orthorhombic In5P2Sb3 (space group Imm2) was studied in DFT (PBEsol), where its formation energy equals -0.09 eV/atom.
A two-dimensional crystal of hexagonal BN (space group P-6m2) (3L) was studied in HSE06@PBE, where its calculated band gap equals 5.74 eV. Experimentally, BN (P-6m2) has an optical gap of 5.83 eV (film, 1 layer, UV-vis absorption).
The (11-20) facet of rhombohedral As3Mg2Sn2 (space group R3m) (t_film = 6.1 Å) was studied in DFT (PBE), where its work function equals 4.26 eV.
Na substituting for Ag in AgI (space group F-43m) (1 in 16) was studied in DFT (r2SCAN), where its lattice constant a equals 6.605 Å, its mean distance from the doped site to its 4 nearest neighbours equals 3.028 Å and its change in volume per atom equals 1.308 %.
cubic IrSi (space group P2_13) was studied in DFT (r2SCAN), where its lattice constant a equals 4.740 Å, its density equals 13.74 g/cm³, its mean distance to the nearest neighbour equals 2.469 Å and its shortest distance between two atoms equals 2.469 Å. In the lab, IrSi (Pnma) shows a density of 13.1 g/cm³.
Within DFT (PBE), the (010) surface of NiAuSn8 (space group C222) (5.8 Å film) is found to have a surface energy of 0.24 J/m2.
cubic ThY3 (space group Pm-3m) was studied in DFT (PBEsol), where its density of states within about 0.4 eV of the Fermi level equals 1.423 states/eV per atom, its shear modulus (Hill average) equals 25.79 GPa, its Young's modulus (Hill average) equals 65.00 GPa, its highest zone-centre vibration of the computed cell equals 135.6 cm⁻¹, its energy of mixing from Th and Y in the Fm-3m structure equals 29.88 meV/atom and its longitudinal speed of sound in a polycrystal equals 3.427 km/s.
Within hybrid DFT (HSE06), Al at a substitutional site in diamond cubic Si (substituted fraction x = 1/54) (remark: doubtful) is found to have a net spin moment of the cell of 1 μB.
Within PBE0@PBE, a two-dimensional crystal of beta-GaSe (space group P6_3/mmc) (3L) is found to have an ionization potential of 6.00 eV. In the lab, GaSe (phase not stated) shows an ionisation energy of 5.4 eV.
Within r2SCAN+rVV10, PbSi2Ge2C5 (space group R3m) is found to have a calculated band gap of 0.36 eV.
A neutral Pt vacancy defect in monoclinic PdPtS2Se2 (space group P2_1) (supercell size: 24 atoms, reference: pure elements) was studied in DFT (PBE) (remark: doubtful: it includes the strain energy of another functional's geometry), where its formation energy equals 1.73 eV.
ZrNb3C2N2 (space group P3m1) was studied in DFT (PBEsol) (remark: without LO-TO splitting), where its highest zone-center phonon equals 717 cm-1.
LiSnNO (space group Pca21) was studied in DFT (PBE) (remark: doubtful: it includes the strain energy of another functional's geometry), where its formation energy equals -0.90 eV/atom.
Within PBE+D3(BJ), Cr at the Ta position in trigonal S2Se2TaW (space group P3m1) (substituted fraction x = 1/4) is found to have a lattice constant a of 3.266 Å, a lattice constant c of 12.35 Å, a mean distance from the doped site to its 6 nearest neighbours of 2.429 Å and a change in volume per atom of -1.614 %.
Within DFT (r2SCAN), a neutral C vacancy in Nb2CAs MAX phase (space group P63/mmc) (32-atom cell, from the pure elements) is found to have a formation energy of 1.99 eV.
The (100) facet of rutile-type O2Ru (t_film = 4.5 Å) was studied in SevenNet-l3i5 (machine-learned potential), where its surface energy equals 1.28 J/m2.
Within DFT (PBEsol), the (010) facet of monoclinic In2O7SiSn (space group Cm) (t_film = 13.3 Å) is found to have an electron affinity of 5.00 eV.
monoclinic FeLiO4Ti (space group C2) was studied in DFT (PBE), where its lattice constant a equals 5.516 Å, its lattice constant b equals 9.508 Å and its lattice constant c equals 3.841 Å.
orthorhombic Cd3La2Mg5 (space group C222) was studied in WC, where its density of states within about 0.4 eV of the Fermi level equals 0.729 states/eV per atom.
The (111) surface of antifluorite Na2S (space group Fm-3m) (15.1 Å film) was studied in DFT (PBE) (remark: doubtful: it includes the strain energy of another functional's geometry), where its surface energy equals 0.24 J/m2.
Within MS2, the (010) facet of monoclinic Sb4SeTe5 (space group C2/m) (t_film = 8.5 Å) (remark: doubtful: it includes the strain energy of another functional's geometry) is found to have a surface energy of 0.32 J/m2.
Within PET-MAD-S 1.6 (machine-learned potential), the (110) surface of SnS2 (space group I-42d) (9.7 Å film) is found to have a surface energy of 0.61 J/m2.
Within DFT (PBE), the (11-20) facet of rhombohedral C4Hf3Ti (space group R-3m) (t_film = 4.8 Å) is found to have a work function of 3.62 eV.
hexagonal N3NbTa2 (space group P-62m) was studied in PET-OMat-S (machine-learned potential), where its formation energy equals -1.15 eV/atom.